First-principles data

At the r2SCAN level, La₂RhScZn₂ [I4/mmm] shows a V/N of 22.7 Å³ per atom.
At the HSE06 level, SnHgS2 [P3m1] (remark: doubtful: two programs disagree under PBEsol) shows a calculated band gap of 0.55 eV.
At the r2SCAN+D3(BJ)-ATM level, orthorhombic potassium cyanide [Pmmn] shows a lowest zone-center optical phonon frequency (negative if imaginary) of 54.96 1/cm, a one-third of the trace of the high-frequency dielectric tensor of 2.043 and a long-wavelength index of refraction (isotropic average) of 1.429. In experiments on KCN (cubic, Fm-3m), the refractive index is 1.41 (at 589 nm).
According to r2SCAN+SOC, MoNZr [Pmn2₁] (using the TiMoN cell parameters) has a density of states N(E) averaged over approximately EF ± 0.2 eV of 0.454 states/eV per atom.
At the r2SCAN level, C₅CrSi₃Ti [P3m1] shows a maximum local spin moment of 1.935 μB.
According to HSEsol, HgTe [F-43m] (+2% uniaxial strain along [111]) has an E_strained − E_unstrained of 2.412 meV atom⁻¹ and a longitudinal stress in uniaxial tension (+) or compression (−) of 1.216 GPa.
According to EAM (force field), Co₂Ta₃W [Fmm2] (biaxial ε∥ = +0.75%, (001) plane) has a lowest zone-center optical phonon frequency (negative if imaginary) of 79.80 1/cm.
According to HSE06, CdHgS₂ [Pmn2₁] (using the CdHgSe₂ cell parameters) has a calculated band gap of 0.93 eV.
At the r2SCAN level, wurtzite CdSe [P63mc] (+1% biaxial strain in the (10-10) plane) shows a c-axis lattice parameter of 7.155 angstrom, a density of 5.445 g cm⁻³, a nearest-neighbor distance averaged over all atoms of 2.661 angstrom, a shortest bond length from Cd to its first coordination sphere of 2.661 angstrom, a longest Cd bond length in the first coordination shell of 2.673 angstrom and a strain component in the direction normal to (101̄0) of -1.125 %. In experiments on unstrained CdSe (P63mc), the density is 5.66 g/cm³. In experiments on unstrained CdSe (wurtzite, P63mc), a = 4.3, c = 7.01 Å (300 K).
According to r2SCAN, Mg2SnGeP4 [I-4] has a one-third of the trace of the high-frequency dielectric tensor of 8.272 and a long-wavelength index of refraction (isotropic average) of 2.876.
At the PBEsol level, lanthanum fluorosulfide [P6₃/mmc] shows a lowest zone-center optical phonon frequency (negative if imaginary) of 82.06 1/cm, a Tr(κL)/3 at 300 K of 4.248 W/m·K, a κL perpendicular to c at 300 K of 4.619 W/m·K, a κL,c(300 K) of 3.505 W/m·K and a mean phonon thermal conductivity κph at 300 K, excluding phonon-isotope scattering of 4.252 W/m·K.
At the HSE06 level, CIrV₂ [R3m] (uniaxial strain ∥ [112̄0]: +1%) shows a lowest zone-center optical phonon frequency (negative if imaginary) of 131.7 1/cm.
At the HSE06 level, Al₃As₄Ga [P2/m] shows a calculated band gap of 0.00 eV. Experiment gives Ga0.25Al0.75As (alloy, F-43m) a band gap of 2.0 eV (300 K, indirect, Schottky barrier photoresponse).
At the HSE06 level, GaLiSSe [I2₁2₁2₁] (biaxial ε∥ = -3%, (010) plane) shows a lowest zone-center optical phonon frequency (negative if imaginary) of 91.31 1/cm.
At the PBEsol level, TaWV2C4 [P3m1] shows an elastic stiffness coefficient c33 of 767.6 GPa, an elastic stiffness coefficient c44 of 102.9 GPa, a Poisson's ratio from the Hill-averaged bulk and shear moduli of 0.293, a polycrystalline longitudinal sound velocity of 7.042 km/s, a transverse wave speed cT in a polycrystalline solid of 3.807 km/s and an elastic-constant Debye temperature TD of 588.0 K.
At the HSE06 level, AsB₂N [R3m] (using the B₂NP cell parameters) shows a calculated band gap of 0.00 eV.
According to PBEsol, As₃GaIn₄Sb₂ [R3m] (remark: without LO-TO splitting) has a top zone-centre optical mode of 241 1/cm.
At the PBEsol+DMFT level, Ba₂CuO₄Zn [P4/mmm] (remark: doubtful: the run may have ended in a false, metastable or unconverged electronic or spin state) shows a calculated band gap of 0.41 eV.
At the vdW-DF level, RuAl7 [P4/mmm] shows a calculated band gap of 0.00 eV.
At the PBEsol+SOC level, CFeMgNi₂ [P4/mmm] shows a density of states N(E) averaged over approximately EF ± 0.2 eV of 0.504 states/eV per atom, a maximum local spin moment of 0.385 μB and a max. abs. orbital moment on a single atom of 0.036 μB.
According to LDA, ZrTiPtSe6 [P3m1] (remark: doubtful: it includes the strain energy of another functional's geometry) has a ΔHf of -0.94 eV/atom.
According to r2SCAN, Sn2Be2SSe3 [P3m1] (remark: doubtful: the gap is so narrow that the bands may be inverted) has an electron effective mass of 1.18 m₀.
According to PET-OMAD-S (machine-learned potential), MgH2 [Pnma] has a V/N of 8.1 Å³ per atom. As measured, MgH2 (P42/mnm) has a volume of 10.27 Å³/atom (diffraction).
According to r2SCAN, AsNSr₆ [C2/m] (remark: without LO-TO splitting) has a top zone-centre optical mode of 269 1/cm.
According to PBEsol+D3(BJ), Ca₃Zn [Pm3̄m] (using the Ca₃Mg cell parameters) has a density of states N(E) averaged over approximately EF ± 0.2 eV of 1.241 states/eV per atom.
At the PET-MAD-S 1.6 (machine-learned potential) level, MoTa2W3 [P4/mmm] shows a lowest zone-center optical phonon frequency (negative if imaginary) of 72.80 1/cm.
At the r2SCAN level, CaF₆Rb₂Zn [Fm3̄m] shows a calculated band gap of 6.38 eV.
According to PET-OMAD-S (machine-learned potential), Cr₃Ge [Pm3̄n] ((001) biaxial strain, ε∥ = -3%, ε⊥ = 0) has a lowest zone-center optical phonon frequency (negative if imaginary) of 167.6 1/cm.
At the PBEsol level, Ga₂In₂PSb₃ [P3m1] shows a ΔHf of -0.10 eV/atom.
At the LDA level, tungsten digermanide [P6₂22] (remark: doubtful: it includes the strain energy of another functional's geometry) shows a ΔHf of 0.05 eV/atom.
At the r2SCAN level, ytterbium oxyselenide [P3̄m1] shows a lowest zone-center optical phonon frequency (negative if imaginary) of 93.31 1/cm.
At the WC level, Be₂LiNaSb₂ [P3̄m1] shows a calculated minimum direct energy gap of 1.518 eV.